First-principles data

formula, symmetry, system, method, remark, result, observed
MnFeGa, P63/mmc, -, PBEsol, -, largest local magnetic moment (spin contribution) 2.282 Bohr magnetons, -
CuP2SbSe6, P-31c, +0.8% biaxial strain in the (11-20) plane, GLLB-SC, -, calculated min. direct gap 1.571 eV, -
RuW, Cmmm, on the lattice of WMo, PET-MAD-S 1.6 (machine-learned potential), without LO-TO splitting, highest Γ-point phonon frequency 166 cm⁻¹, -
S2Se2SnV, -, "isolated sheet, -0.75% uniaxial strain in its plane, at right angles to a shortest lattice vector", PBE, -, electron work function 5.65 eV, -
AsBrW, -, "isolated sheet, -0.5% biaxial strain in its plane", LDA, doubtful, DOS within ~0.2 eV of E_F 0.225 states/eV per atom, -
GeN4OSeSi3, P1, "+1.5% biaxial strain in the (100) plane, other dimensions held", PBE, doubtful, directionally averaged hole effective mass (harmonic mean) 3.410 m₀, -
InN3ScY, Imm2, -, LDA, -, Debye temperature from elastic constants 591.3 K, -
FeAl, Pm-3m, -, PBE, -, DOS within ~0.2 eV of E_F 1.100 states/eV per atom; average electron speed at the Fermi level 3.067 10⁵ m/s; spin polarisation in the vicinity of the Fermi level -78.00 %; largest local magnetic moment (spin contribution) 0.816 Bohr magnetons, ordered moment 0 μB (for Fe)
N3NbRuTi, P3m1, -, r2SCAN, -, calculated band gap 0.00 eV, -
Ge2Pt6Si, P-6, -, r2SCAN, doubtful: it includes the strain energy of another functional's geometry, heat of formation -0.45 eV per atom, -
ordered HgS0.5Te0.5, R-3m, at 3 GPa, CHGNet 0.3.0 (machine-learned potential), -, V/N 24.3 Å³/atom, -
KLaO6Ti2, I-42m, -, PBE, -, lattice constant a 5.532 Å; unit cell dimension c 7.937 Å; mass density 5.055 g/cm3; mean distance to the closest neighbouring atom 2.104 Å; minimum distance from O to its nearest neighbors 1.979 Å; maximum distance from O to its first-shell neighbors 1.984 Å, -
WMoS4, -, "sheet, +0.8% uniaxial strain along a shortest lattice vector", PBEsol, -, ionization potential (IP) 5.87 eV, -
ordered Ta0.5Nb0.5C, P-3m1, -, LDA, -, DOS within ~0.2 eV of E_F 0.473 states/eV per atom; average electron speed at the Fermi level 4.156 10⁵ m/s, -
ordered AlSe0.5S0.5, P3m1, +4.5% biaxial strain in the (0001) plane, PBE+D3(BJ), -, conduction-band effective mass 0.46 m₀, -
In3AlO6, R3, +1.2% biaxial strain in the (0001) plane, PBE, -, calculated band gap 1.44 eV, -
WZ aluminum arsenide, -, "+3.6% biaxial strain in the (10-10) plane, other dimensions held", PBEsol, -, lowest optical phonon frequency at Γ (imaginary shown as negative) 73.99 cm⁻¹, -
Al4CuRu, Cmmm, -, PBEsol, -, V/N 13.9 Å³/atom, -
Li2PbHfSe4, Pmm2, at 1 GPa, GLLB-SC, doubtful, directionally averaged hole effective mass (harmonic mean) 0.696 m₀, -
BInN2, R3m, -, PBE, -, conduction-band effective mass 0.15 m₀, -
Ag2I2Li2O, I4/mmm, -, SevenNet-0 (machine-learned potential), -, heat of formation -0.82 eV per atom, -
HfMo2Nb, P2/m, -, PBEsol, -, mass density 11.34 g/cm3; mean distance to the closest neighbouring atom 2.737 Å; lattice constant a 2.885 Å; lattice parameter b 4.432 Å; unit cell dimension c 5.381 Å; angle β between the conventional lattice vectors a and c 99.42 deg, -
HfPtSe2Te2, Pm, -, r2SCAN+rVV10, -, DOS within ~0.2 eV of E_F 0.201 states/eV per atom, -
Li2O, Fm-3m, +3.6% biaxial strain in the (001) plane, PBEsol, -, E_strain 13.71 meV atom⁻¹; mean in-plane stress σ_∥ (positive = tensile) 7.184 GPa, -